Hg3 Mg1 Se3 Te1 in P3m1
functional: MACE-MPA-0 (machine-learned potential)
frequency of the lowest Γ-point optical mode (negative values denote imaginary frequencies): 22.12 cm^-1

In2 Li1 Na1 Se4 in I-4
functional: GGA-PBEsol
electron effective mass m*: 0.21 m_0

Cr1 Ni5 in Cmmm
functional: GGA-PBEsol
atomic volume: 10.5 Å³ per atom

InAl4P5 in R3m, +1% biaxial strain in the (0001) plane, other dimensions held
functional: GGA-PBEsol
computed min. direct gap: 1.881 eV

Hf2 Si1 in I4/mcm
functional: GGA-PBEsol
atomic volume: 18.2 Å³ per atom

NaLuRuH6 in F-43m, +2.25% shear strain between [110] and [001]
functional: PBEsol+DMFT
long-time d-shell moment in the paramagnet (maximum over sites): 0.000 μ_B
highest instantaneous on-site magnetic moment of the d electrons: 1.280 μ_B

In1 Zn1 Zr2 in Pmmm
functional: GGA-PBEsol
Poisson's ratio (Voigt–Reuss–Hill average): 0.314
longitudinal sound speed in the polycrystalline material: 4.670 km s⁻¹
transverse acoustic velocity v_T in polycrystalline form: 2.430 km s⁻¹
θ_D from the mean sound velocity: 300.6 K

Cl2 I1 Na1 in P6₃/mmc
functional: GAM
static dielectric constant ε_0: 10.0

Al4 In2 P3 Sb3 in P3m1, in the In₂Ga₄P₃Sb₃ lattice
functional: PET-OMAD-S (machine-learned potential)
remark: without LO-TO splitting
highest phonon wavenumber at q = 0 (without LO–TO splitting): 428 cm^-1

Be1 Mn2 O3 in Imm2
functional: PET-OMat-S (machine-learned potential)
remark: not the ground state; without LO-TO splitting
highest phonon wavenumber at q = 0 (without LO–TO splitting): 712 cm^-1

Cu1 Se4 W1 in P2/c
functional: DFT-LDA
atomic volume: 19.2 Å³ per atom

Cs1 K2 O8 P2 Sc1 in P-3m1, [11-20] axis strained uniaxially by +1.2%
functional: r²SCAN
energy relative to the unstrained structure: 0.880 meV atom⁻¹
σ (uniaxial, tension positive): 1.601 GPa

MnGeF6 in P-1
functional: r²SCAN
bulk modulus B: 24 GPa

Mg1 S3 Zn2 in P6₃mc, in the CdZn₂S₃ lattice
functional: DD-PBE0
computed min. direct gap: 3.749 eV

C1 Sb2 Ti6 in P-62m
functional: SevenNet-l3i5 (machine-learned potential)
elastic stiffness constant C44: 82.87 GPa
Poisson's ratio (Voigt–Reuss–Hill average): 0.335
longitudinal sound speed in the polycrystalline material: 5.844 km s⁻¹
transverse acoustic velocity v_T in polycrystalline form: 2.908 km s⁻¹
θ_D from the mean sound velocity: 383.0 K

Ag1 C2 Na1 in P4/mmm
functional: GGA-PBEsol
remark: without LO-TO splitting
highest phonon wavenumber at q = 0 (without LO–TO splitting): 1985 cm^-1
expt.: highest zone-centre phonon 1965 cm⁻¹ (powder, Raman)

O3 Si1 Zn1 in R3c
functional: HSE
bulk modulus B: 263 GPa
expt.: O3 Si1 Zn1 (high-pressure P21/c clinopyroxene): bulk modulus 68 GPa (high-pressure phase, K0 referred to zero pressure)

B2 Ba1 Ge1 O6 in R-3
functional: TM
atomic volume: 11.8 Å³ per atom

As1 Ru1 Ta1 in F-43m, biaxially strained by +1.5% in the (111) plane
functional: PBEsol+DMFT
long-time d-shell moment in the paramagnet (maximum over sites): 0.000 μ_B
highest instantaneous on-site magnetic moment of the d electrons: 1.455 μ_B

Al3 As2 In1 N2 in P3m1
functional: GGA-PBEsol
bulk modulus B: 98 GPa

ScAl5N6 in P31m
functional: LAK
computed VBM–CBM gap: 4.69 eV

Mg1 Se2 Zn1 in Pna2₁
functional: r²SCAN
direction-averaged hole mass m_h (harmonic mean): 0.463 m_0
highest zone-center phonon frequency of the computed cell: 297.4 cm^-1

Mg4ZnS5 in I-4m2
functional: r2SCAN+rVV10
electron effective mass m*: 0.26 m_0

C1 Hf1 N2 Nb2 in Immm
functional: GAM
atomic volume: 11.3 Å³ per atom